crystal & symmetry & system & functional & remark & result & observed \\
\hline
zinc-blende magnesium monoxide(110) surface & - & film thickness 6.5 Å & AM05 & doubtful: it includes the strain energy of another functional's geometry & E_surf 1.4 J/m2 & MgO (phase not stated): surface energy = 1.2 J/m² (single crystal, 77 K, approximate mean effective surface energy to initiate cleavage, pre-cracked and tested at -196 C, double-cantilever beam cleavage) \\
Al1 Cs1 S2 & C2/c, no. 15 & - & SCAN & doubtful: it includes the strain energy of another functional's geometry & E_f -1.6 eV atom⁻¹ & - \\
Ru1 Si1 W1 & P31m, no. 157 & Ge dopant on a Si site (3-fold site), substitution level 1/9 & DFT (PBEsol) & doubtful: the average over energy may be far from the value at the Fermi level itself, and can even change the other way & near-Fermi-level density of states (DOS, window half-width ≈ 0.4 eV) 0.844 states/eV per atom & - \\
Al3 Cu4(100) surface & C2/m, no. 12 & film thickness 12.7 Å & DFT (r2SCAN) & - & near-Fermi-level density of states (DOS, window half-width ≈ 0.2 eV) 0.271 states/eV per atom & - \\
As2 Ba1 Ni2(110) surface & C2/m, no. 12 & film thickness 11.8 Å & DFT (PBE) & - & calculated bandgap energy 0.0 eV & bulk As2 Ba1 Ni2 (C2/m): band gap = 0 eV (a metal, no gap) \\
beta-YPS(110) surface & C2/m, no. 12 & film thickness 10.8 Å & DFT (PBE) & - & ⟨d_NN⟩ 1.749 angstrom; slab thickness between the outermost nuclei 9.703 angstrom; closest atom–atom distance 1.629 angstrom & - \\
Bi2Te3 & R-3m & I substituting for Te (3-fold site), 1 in 21 & PBE+D4 & - & calculated widest gap in the density of states around E_F 0.272 eV; calculated E_LUMO − E_HOMO 0.000 eV & undoped Bi2Te3 (trigonal, R-3m): band gap = 0.13 eV \\
L21 Co2FeGe(110) surface & - & film thickness 8.0 Å & MACE-MPA-0 (machine-learned potential) & - & E_surf 1.7 J/m2 & - \\
Ba1 Tl2 & P63/mmc, no. 194 & - & PET-OMat-S (machine-learned potential) & - & V/N 36 Å³ per atom & - \\
cubic lanthanum sesquioxide & - & Ba dopant on a La site (site 2 of 2), substitution level 1/16 & AM05 & doubtful: the moment doesn't fit the electron count, so bands are partly filled on this k-mesh & calculated widest gap in the density of states around E_F 3.679 eV; calculated E_LUMO − E_HOMO 0.000 eV & La2O3 (C-form, Ia-3): optical gap = 5.6 eV (film, onset of strong absorption, UV absorption edge) \\
TaNbW2Se3S5 & Pm & - & PET-OMat-S (machine-learned potential) & doubtful: it includes the strain energy of another functional's geometry & E_f -0.8 eV atom⁻¹ & - \\
Al5 As5 Ga1 P1 & P3m1, no. 156 & neutral antisite P on the Al sublattice (site 2 of 5), periodic cell with 36 atoms & DFT (PBE) & - & near-Fermi-level density of states (DOS, window half-width ≈ 0.4 eV) 0.293 states/eV per atom & - \\
Si4CGe3 & R3m & neutral Ge-on-Si antisite (site 3 of 4), 32-atom cell, from the pure elements & DFT (PBEsol) & - & formation energy E_f 0.4 eV & - \\
TiTaO4 & I41md & - & DFT (PBE) & - & near-Fermi-level density of states (DOS, window half-width ≈ 0.4 eV) 0.450 states/eV per atom; spin polarization P close to the Fermi level 64.16 %; maximum local spin moment 0.534 μ_B & - \\
Mo1 S1 Te3 W1 & P3m1, no. 156 & neutral Te vacancy defect (site 1 of 3), (0001) biaxial strain ε = +2.4% (indexed on the ordered crystal's axes), 24 atoms per cell & rev-vdW-DF2 & - & average outward breathing displacement of the defect's nearest neighbours -0.203 angstrom; maximum host-atom displacement Δr_max 0.251 angstrom & - \\
Br6 Cd1 Pb2 & - & atomically thin sheet & DFT (PBEsol) & - & mean 2D Young's modulus 16.93 N/m & - \\